B3LYP gives a Rh substitutional on Zr in Ge1 O4 Zr1 (I4$_{1}$/a) (1/8 substitution) (remark: doubtful) a calculated widest gap near the Fermi level of 1.968 eV.
r²SCAN gives a neutral missing Be atom (10-fold site) in Be17 Hf2 (R$\bar{3}$m) (supercell of 38 atoms) a mean outward shift of the defect site's first shell of neighbours of -0.020 Å and a largest shift of a host atom of 0.054 Å.
GGA-PBEsol predicts that a neutral missing Al atom (next to 2 As and 2 Sb) in Al3 As2 In1 Sb2 (P$\bar{4}$m2) (pure-element reservoirs, 32-atom supercell) has a defect formation energy of 2.80 eV.
HSE gives Co1 Fe3 Ni12 (Amm2) (remark: doubtful: the run may have ended in a false, metastable or unconverged electronic or spin state) a density of states within about 0.4 eV of the Fermi level of 0.230 states/eV per atom and a spin polarisation near the Fermi level of -4.21 %.
HSE gives a (100)-oriented slab of Ag2 Pd5 Sc1 (film thickness ca. 8 Å, Miller indices {110} in the underlying tetragonal lattice, Au substitution at the outermost Ag positions) a work function of 4.68 eV.
EV93 predicts that Na3 O1 P1 S3 (Cmc2$_{1}$) has a calculated widest gap near the Fermi level of 3.432 eV and a calculated gap between filled and empty levels of 3.432 eV.
HSE predicts that Ru5 Sc1 Zr4(110) surface (P4/mmm) (6.8-Å-thick slab) has a density of states within about 0.2 eV of the Fermi level of 0.639 states/eV per atom.
vdW-DF3-opt1 gives Br6 Cs2 Ge1(110) surface (Fm$\bar{3}$m) (15.1-Å-thick slab) an electron affinity of 5.40 eV.
r²SCAN gives a neutral Sb-on-Pd antisite (site 2 of 5) in Pd14InSb (P4/mmm) (32-atom cell) a density of states within about 0.4 eV of the Fermi level of 0.820 states/eV per atom.
BEEF-vdW predicts that ordered Mg$_{0.5}$Cd$_{0.5}$S(010) surface (Pmc2$_{1}$) (14.1-Å-thick slab) has an electron affinity of 4.25 eV.
r²SCAN+D3(BJ)-ATM predicts that a neutral missing Cd atom (site 1 of 7) in Cd7 Se2 Te5 (R3m) (supercell of 42 atoms) has a calculated widest gap near the Fermi level of 0.531 eV and a calculated gap between filled and empty levels of 0.000 eV. In experiments on Cd7 Se2 Te5 (alloy, F-43m), the band gap is 1.39 eV (film, 295 K, band-edge).
optB88-vdW predicts that an In substitutional on Sn in Au2 Ba1 S4 Sn1 (C222$_{1}$) (1/4 substitution) has a substitution energy of 0.05 eV.
PET-OMAD-S (machine-learned potential) gives Zr2N2Te (P63/mmc) a volume of 16.3 Å³ per atom.
PET-OMat-S (machine-learned potential) gives ordered GaP$_{0.25}$Sb$_{0.75}$ (Cm) a volume of 27.7 Å³ per atom.
EAM (force field) gives Co2 Ni3 Pt2 (I4/mmm) a volume of 12.1 Å³ per atom.
WC predicts that In3 N7 Sc2 Y2 (R3m) has a calculated widest gap near the Fermi level of 1.040 eV and a calculated gap between filled and empty levels of 1.040 eV.